Computed values

GW (G0W0@PBE) run on rock-salt CaSe (Fm-3m), +2.4% uniaxial strain along [111], other dimensions held finished: calculated smallest direct gap = 4.604 eV; vs experiment: unstrained CaSe (Fm-3m): smallest direct gap 4.9 eV
HSE06 run on Al2AsSb (Pmn21), -3% uniaxial strain along [010] finished: calculated smallest direct gap = 1.654 eV
HSE06@PBE run on ordered MoS1.25Se0.75 (P3m1) finished: calculated smallest direct gap = 1.288 eV
optB88-vdW run on smithsonite (ZnCO3) finished: calculated smallest direct gap = 4.739 eV
WC run on Al1 As3 Ga2 (Imm2) finished: calculated smallest direct gap = 0.763 eV
PBE+D3(BJ) run on Mg1 O6 Sn5 (Cm) finished: calculated smallest direct gap = 1.263 eV
HSE06@PBE run on Ge3SiO8 (C2/m), +2.25% uniaxial strain along [100] finished: calculated smallest direct gap = 4.108 eV
HSE06@PBE run on Bi1 F1 O2 Sr1, sheet finished: calculated smallest direct gap = 2.122 eV
SCAN run on K1 O3 Ta1 (Pm-3m), -3.6% (001) biaxial strain finished: calculated smallest direct gap = 3.252 eV; vs experiment: unstrained K1 O3 Ta1 (Pm-3m): smallest direct gap 4.15 eV (295 K, spectroscopic ellipsometry)
PBE run on ordered Sc0.5In0.5N (P-6m2) finished: calculated smallest direct gap = 0.531 eV
AM05 run on ordered Cd0.5Hg0.5InAlO4 (Pm) finished: calculated smallest direct gap = 0.596 eV
HSE06@PBE run on Al1 Ga5 N6 (R3), +1% [0001] uniaxial strain finished: calculated smallest direct gap = 3.466 eV